Simulation summary

formula  space group  case  measured  method  remark  result
B2AsSb  P-4m2  -  -  GGA-PBEsol  without LO-TO splitting  highest optical phonon frequency at Γ 673 cm^-1
B2 AlRu  Pm-3m  -  volume 13.39 Å³/atom (diffraction)  GGA-PBE  -  volume per atom 13.7 Å^3/atom
A15 IrNb3  -  -  volume 16.89 Å³/atom (diffraction)  r²SCAN  -  volume per atom 17.1 Å^3/atom
antifluorite K2Te  -  -  -  PBE0@PBE  -  theoretical band gap 3.66 eV
w-BN  P6_3mc  -  BN (hexagonal (h-BN), P63/mmc): smallest direct gap 6.4 eV (film, 300 K, photocurrent spectroscopy)  GW (G0W0 from PBE)  -  theoretical direct band gap 10.17 eV
CuScS2  P3m1  +1.6% uniaxial strain along [0001], other dimensions held  unstrained CuScS2 (P3m1): band gap 2.05 eV (powder, diffuse reflection spectroscopy)  GLLB-SC  -  theoretical band gap 2.04 eV
SrC2-I  -  -  -  LDA  -  theoretical direct band gap 2.152 eV
AlInN2  R3m  -  -  GGA-PBEsol  -  unit-cell edge length a 3.301 Å; unit cell dimension c 16.41 Å; density 5.463 g/cm³; mean nearest-neighbor separation 1.952 Å; d_min(N–first shell) 1.863 Å; longest N–neighbour distance in the first coordination sphere 2.175 Å
InScN2  P4/mmm  -  -  GGA-PBEsol  -  C33 311.0 GPa; C44 129.2 GPa; νH 0.242; aggregate compressional wave velocity VP 7.379 km s⁻¹; polycrystalline shear wave velocity 4.302 km s⁻¹; elastic Debye temperature θD 621.6 K
Al3GaN4  P-4m2  +1% uniaxial strain along [001]  -  PET-OMAD-S (machine-learned potential)  -  volume per atom 10.8 Å^3/atom
HgMgSe2  P3m1  -  -  GGA-PBEsol  -  enthalpy of formation -0.69 eV/atom
TaNbC2  P4/mmm  -  -  GGA-PBE  -  energy of mixing ΔE_mix (reference states: TaC and NbC, both in space group Fm-3m) -3.180 meV atom⁻¹